{"formula": "SnTi2N", "sg": "P63/mmc", "case": "(0001) biaxial strain, ε = +2%", "xc": "r²SCAN", "volume [Å³/atom]": 15}
{"formula": "NaCl-type ZnPo", "xc": "PBEsol+SOC", "volume [Å³/atom]": 25, "experiment": "ZnPo (F-43m): volume = 31.39 Å³/atom (diffraction)"}
{"formula": "Ga2Al4As3Bi3", "sg": "P3m1", "xc": "LDA", "volume [Å³/atom]": 27}
{"formula": "Pb3Zn3SeTe5", "sg": "Cm", "xc": "PBEsol", "volume [Å³/atom]": 31}
{"formula": "NbAlSc2O7", "sg": "C2/m", "case": "ordered, space group C2/m, 100% unlike pairs", "xc": "PBEsol", "volume [Å³/atom]": 13}
{"formula": "CrMo2NbN2", "sg": "P4mm", "xc": "r²SCAN", "remark": "doubtful", "volume [Å³/atom]": 12}
{"formula": "Mn2B2Ge", "sg": "Cmmm", "xc": "PET-OMat-S (machine-learned potential)", "volume [Å³/atom]": 10}
{"formula": "CO2", "sg": "Pnma", "xc": "SevenNet-0+D3(BJ) (machine-learned potential)", "volume [Å³/atom]": 14, "experiment": "CO2 (Pa-3): volume = 14.82 Å³/atom (150 K, diffraction)"}
{"formula": "IrGe2", "sg": "Fm-3m", "xc": "vdW-DF2", "volume [Å³/atom]": 20}
{"formula": "AlAg2Ti", "sg": "P4/mmm", "xc": "PET-OMat-S (machine-learned potential)", "volume [Å³/atom]": 17}
{"formula": "ZnBaSb2", "sg": "P4/nmm", "case": "(001) biaxial strain, ε = +0.8%", "xc": "rev-vdW-DF2", "volume [Å³/atom]": 31}
{"formula": "C2N2Te3", "sg": "Pnma", "case": "+3.6% biaxial strain in the (100) plane", "xc": "rVV10", "volume [Å³/atom]": 27}
{"formula": "SnAg2Se2Te", "sg": "Cmc21", "case": "0.5 GPa", "xc": "PBEsol", "volume [Å³/atom]": 28}
{"formula": "Hf2Nb2WC5", "sg": "R3m", "case": "-0.8% biaxial strain in the (0001) plane", "xc": "r²SCAN", "volume [Å³/atom]": 11}
{"formula": "Cu3Au-type SnPd3", "case": "(001) biaxial strain, ε = -1%", "xc": "LDA", "volume [Å³/atom]": 15, "experiment": "unstrained SnPd3 (Pm-3m): volume = 15.71 Å³/atom (diffraction)"}
{"formula": "RuTeCl", "sg": "C2/m", "xc": "r2SCAN+rVV10", "volume [Å³/atom]": 22}
{"formula": "AlMn3Cr2", "sg": "P4/mmm", "xc": "MACE-MPA-0 (machine-learned potential)", "volume [Å³/atom]": 12}
{"formula": "CoCdC4N4Se4", "sg": "I-4", "xc": "PBEsol", "volume [Å³/atom]": 21}
{"formula": "α-Bi2Se3", "case": "uniaxial strain ε = -1.5% along [1-100]", "xc": "HSE06+D3", "volume [Å³/atom]": 29, "experiment": "unstrained Bi2Se3 (R-3m): volume = 28.38 Å³/atom (diffraction)"}
{"formula": "TiZrSnBaO6", "sg": "P4mm", "case": "(001) biaxial strain, ε = -0.75%", "xc": "r²SCAN", "volume [Å³/atom]": 14}
{"formula": "PdPtFe6", "sg": "Fm-3m", "case": "uniaxial strain ε = +0.5% along [001]", "xc": "PBEsol", "volume [Å³/atom]": 12}
{"formula": "GaNaTe2", "sg": "P-4m2", "case": "(001) biaxial strain, ε = +1%", "xc": "vdW-DF-C09", "volume [Å³/atom]": 35}
{"formula": "UAu2Si2", "sg": "P4/nmm", "xc": "PBEsol", "remark": "not the ground state", "volume [Å³/atom]": 18}
{"formula": "ScGaIn4N6", "sg": "P3", "xc": "LAK", "volume [Å³/atom]": 15}
{"formula": "Ca2CdPBi", "sg": "Cmc21", "case": "-1.5% uniaxial strain along [100]", "xc": "PBEsol", "volume [Å³/atom]": 26}
{"formula": "BiOF", "sg": "P3m1", "xc": "SevenNet-l3i5+D3(BJ) (machine-learned potential)", "volume [Å³/atom]": 17, "experiment": "BiOF (P4/nmm): volume = 14.57 Å³/atom (diffraction)"}
{"formula": "Ga2W3Nb3", "sg": "R32", "case": "(11-20) biaxial strain, ε = +1.5%", "xc": "r²SCAN", "volume [Å³/atom]": 16}
{"formula": "α-tetrathiafulvalene (C6H4S4)", "case": "0.5 GPa", "xc": "rVV10", "volume [Å³/atom]": 13, "experiment": "C6H4S4 (P21/c) at ambient pressure: volume = 14.38 Å³/atom (290 K, diffraction)"}
{"formula": "MgZn3S2Te2", "sg": "R3m", "xc": "r²SCAN", "volume [Å³/atom]": 25}
{"formula": "BaTi2O5", "sg": "Pnma", "xc": "PBEsol", "volume [Å³/atom]": 14, "experiment": "BaTi2O5 (C2): volume = 12.70 Å³/atom (293 K, diffraction)"}
{"formula": "Fe3Y", "sg": "R-3m", "xc": "PBEsol", "volume [Å³/atom]": 14}
{"formula": "GaRh2Ti", "sg": "Fm-3m", "xc": "LDA", "volume [Å³/atom]": 14}